Q: What does r²SCAN give for the (100) surface of CdK2GeSe4 (I-4, tetragonal) (7.5 Å thick film)?
A: The CBM depth below vacuum is 3.71 eV.

Q: What does HSE give for the (110) surface of InAuMg (F-43m, cubic) (6.8 Å thick film) (remark: doubtful: it includes the strain energy of another functional's geometry)?
A: The surface formation energy is 0.84 J m⁻².

Q: What does r2SCAN+D3(BJ) give for Br substituting for Se in 2H-NbSe2 (P63/mmc) (1 in 16) (remark: doubtful: the cells may differ in a second way, such as a distortion that only some of them made, so their differences needn't come from the stated change)?
A: The density of states within about 0.4 eV of the Fermi energy is 0.565 states/eV per atom.

Task: estimate the GGA-PBEsol result for VOF (P41212, tetragonal).
Answer: enthalpy of formation -2.51 eV atom⁻¹

Q: What does r²SCAN give for stannite GaZn2CuS4?
A: The calculated max. energy gap near E_F is 1.757 eV and the calculated gap between the highest occupied and lowest unoccupied levels is 1.757 eV.

Q: What does MACE-MPA-0 (machine-learned potential) give for WNbTaSi6 (Fmm2, orthorhombic)?
A: The modulus of rigidity (Hill average) is 150.7 GPa, the Young's modulus (Voigt–Reuss–Hill average) is 372.0 GPa, the Hill-averaged Poisson ratio is 0.234, the longitudinal wave speed c_L in a polycrystal is 7.284 km/s, the aggregate shear-wave velocity V_S is 4.290 km/s and the Debye temperature from elastic constants is 585.7 K.

Task: estimate the HSE result for an Ag atom occupying an Au lattice site in Au3La3Sb4 (I-43d, cubic) (1 of 12 replaced).
Answer: calculated max. energy gap near E_F 0.853 eV and calculated gap between the highest occupied and lowest unoccupied levels 0.853 eV
Experimentally, undoped Au3La3Sb4 (I-43d) has a band gap of 0.15 eV (polycrystal, optical reflectivity).

Task: estimate the SOGGA result for ordered FrCl0.4I0.6 (C2/m, monoclinic).
Answer: electron band mass 0.31 mₑ

Q: What does r²SCAN give for the neutral Ir self-interstitial in Ni3IrY2As4 (P-4m2, tetragonal) (supercell of 30 atoms) (remark: doubtful: a label or description may not fit the structure that was computed)?
A: The displacement d_max of the most displaced host atom is 2.424 Å.

Q: What does N12-SX give for the (11-20) surface of InCuS2 (R3m, rhombohedral) (5.8 Å thick film)?
A: The CBM depth below vacuum is 4.08 eV.
When InCuS2 (chalcopyrite, I-42d) is measured, the electron affinity is 4.04 eV.

Q: What does r²SCAN give for AgPSe (Pnma, orthorhombic)?
A: The volume is 22.7 Å3/atom.

Task: estimate the HSE result for a neutral Ga vacancy (site 1 of 2) in Ga3Mg (I4/mmm, tetragonal) (36-site supercell, μ_Mg at the Mg-rich limit) (remark: doubtful: it includes the strain energy of another functional's geometry).
Answer: defect formation enthalpy ΔH_f 0.19 eV

Task: estimate the GGA-PBEsol result for Al4GaInP2As4 (C2/m, monoclinic).
Answer: crystallographic density D_x 4.976 g/cm3, average nearest-neighbor distance 2.571 Å, lattice parameter a 6.361 Å, b lattice parameter 11.49 Å, lattice parameter c 6.370 Å and conventional unit cell angle β 110.3 deg

Task: estimate the r2SCAN+D3(BJ) result for Bi3SbS2Se2Te2 (Pm, monoclinic).
Answer: harmonic mean of the directional hole effective masses 0.344 mₑ and mixing energy relative to Sb2SSeTe and Bi2SSeTe in the Pm structure -0.156 meV/atom

Q: What does GGA-PBEsol give for a vanadium atom occupying a Ti lattice site in A15 PdTi3 (1 of 24 replaced)?
A: The energy of substitution is 0.20 eV.

Q: What does GGA-PBEsol give for the (001) surface of scheelite LuLiF4 (10.5 Å thick film)?
A: The ionization potential (IP) is 8.63 eV.